r²SCAN gives Rh3CoSr2Si4 in P-4m2 a volume of 17.7 Å³ per atom.
When MnYGe (Pnma) is measured, the volume is 19.69 Å³/atom (diffraction). r²SCAN gives MnYGe in P63/mmc a volume of 20.1 Å³ per atom.
r²SCAN predicts that Na2BeH4 in P-3m1 has a magnetic moment of 0.00 μB per atom.
HSE predicts that Ga2TeSe4 in I4/m has a calculated band gap of 2.22 eV.